[DFT-LDA] wurtzite zinc monosulfide (space group P63mc), uniaxially strained by +2.4% along [11-20], zero transverse strain: lowest optical phonon frequency at Γ (imaginary shown as negative) = 64.85 cm^-1
[DFT (PBEsol)] B1 In1 Sb2 (space group P3m1), at 4.5 gigapascals: relative change in volume ΔV/V_0 = -7.113 %
[DFT (PBE)] thortveitite-type indium pyrosilicate, +0.75% (100) biaxial strain: average electron effective mass = 0.35 m_e
[SevenNet-l3i5 (machine-learned potential)] Li1 Pd1 (space group R-3m): G_H = 28.80 GPa, E_Hill = 77.15 GPa, E − E(P-6m2) = -0.63 meV/atom, polycrystalline Poisson's ratio ν (Hill average) = 0.339, longitudinal wave velocity of the polycrystalline aggregate = 4.229 km s⁻¹, polycrystalline transverse sound velocity = 2.086 km s⁻¹
[r²SCAN+rVV10] Te4 Ti1 Zn1 (space group P2/m): average DOS within approximately ±0.4 eV of the Fermi level = 0.438 states/eV per atom
[DFT (PBEsol)] Co3 P4 Rh3 Sc1 (space group Pm), under uniaxial strain of -3.6% in the [010] direction: average DOS within approximately ±0.4 eV of the Fermi level = 0.597 states/eV per atom, elastic strain energy = 11.70 meV/atom, uniaxial stress σ (positive in tension) = -7.979 GPa
[DFT (PBEsol)] C54-titanium disilicide, at 1.5 gigapascals: maximum first-shell bond length around silicon = 2.757 Å, relative change in volume ΔV/V_0 = -0.958 %
[DFT (PBEsol)] CuGaO2 (space group P63/mmc), on the lattice of CuAlO2: calculated band gap = 1.3 eV [measured: unstrained CuGaO2 (delafossite): optical gap = 3.6 eV (direct absorption edge)]
[LAK] potassium trichlorocadmate (space group Pm-3m): average electron effective mass = 0.29 m_e
[DFT-LDA] Cu4 Se3 Tl1 (space group P4/mmm), under uniaxial strain of -3% in the [001] direction: volume per atom = 18 Å³ per atom
[HSE06@PBE] GaS, sheet: calculated band gap = 3.3 eV
[optB86b-vdW] Ge4 Sn3 Te7 (space group C2/m) (remark: doubtful: the gap is so narrow that the bands may be crossed or inverted): calculated direct gap E_g,dir = 0.145 eV
[DFT (PBE)] bismuth thiobromide, isolated sheet: harmonic mean of the directional hole effective masses = 0.861 m_e
[vdW-DF-cx] B4 Fe7 V1 (space group Cmm2): net magnetization = 0.7 μB/atom
[DFT (r2SCAN)] In1 N5 Sc4 (space group Immm), under uniaxial strain of -1.2% in the [001] direction: volume per atom = 12 Å³ per atom
[DFT (PBEsol)] Co1 Fe1 Pt2 (space group Cmmm): heat of formation = -0.1 eV per atom
[PBE+D3(BJ)] Sn3SSe5 (space group P3m1), -3% uniaxial strain along [0001] (remark: doubtful: the gap is so narrow that the bands may be inverted): average electron effective mass = 0.25 m_e
[LAK] Ge2SSe (space group Pmn21): calculated direct gap E_g,dir = 1.435 eV [measured: Ge2SSe (alloy, Pnma): smallest direct gap = 1.38 eV (polarised absorption and photoreflectance)]
[PBE+U] O6 Pb1 Sr1 Ti2 (space group P4mm) (remark: doubtful): harmonic mean of the directional hole effective masses = 1.504 m_e
[DFT (r2SCAN)] Al8 Ca1 La1 (space group Cmmm) (remark: doubtful: it includes the strain energy of another functional's geometry): heat of formation = -0.3 eV per atom
[DFT (PBEsol)] Si2N2O (space group Cmc21), at 10 GPa: volume per atom = 11 Å³ per atom [measured: Si2N2O (Cmc21) at ambient pressure: volume = 11.70 Å³/atom (diffraction)]
[DFT (PBEsol)] CuNiO4, sheet, +3% biaxial strain in its plane: average DOS within approximately ±0.2 eV of the Fermi level = 0.515 states/eV per atom, spin polarization near the Fermi level = 52.06 %, maximum local spin moment = 0.258 Bohr magnetons, elastic strain energy = 16.83 meV/atom, average in-plane stress σ_2D (+ tensile, − compressive) = 3.881 N/m
[hybrid DFT (HSE06)] Br1 Cl3 K4 (space group R-3m), +2% (0001) biaxial strain: calculated band gap = 5.9 eV
[RPBE] InAlO3 (space group Pm-3m): volume per atom = 10 Å³ per atom
[optB88-vdW] Ge1 Si15 (space group Amm2): calculated band gap = 0.8 eV
[DFT-LDA] simple cubic elemental bismuth: average DOS within approximately ±0.2 eV of the Fermi level = 0.521 states/eV per atom, average band velocity magnitude at E_F = 17.47 10⁵ m/s
[PBE0@PBE] Bi5 Sb1 Se1 Te8, isolated sheet, +0.75% uniaxial strain along the shortest lattice vector: calculated band gap = 1.7 eV
[DFT (PBE)] As1 Cd1 (space group P63mc): volume per atom = 27 Å³ per atom
[DFT (r2SCAN)] HfTiO4 (space group Pmc21), -1.5% biaxial strain in the (100) plane: volume per atom = 18 Å³ per atom
[DFT (r2SCAN)] ZrCo2NiGe4 (space group Pm): average DOS within approximately ±0.2 eV of the Fermi level = 0.522 states/eV per atom
[DFT-LDA] O8 Si3 Sn1 (space group C2): calculated direct gap E_g,dir = 3.736 eV
[EAM (force field)] Co (space group Fm-3m): polycrystalline Poisson's ratio ν (Hill average) = 0.347, longitudinal wave velocity of the polycrystalline aggregate = 5.406 km s⁻¹, polycrystalline transverse sound velocity = 2.615 km s⁻¹, θ_D from elastic constants = 391.4 K [measured: Poisson's ratio = 0.337 (β (fcc), 298 K), Debye temperature = 410 K (cubic); Co (hcp, P63/mmc): longitudinal speed of sound = 5798 m/s (polycrystal), transverse speed of sound = 3037 m/s, or 3.037 km/s (polycrystal)]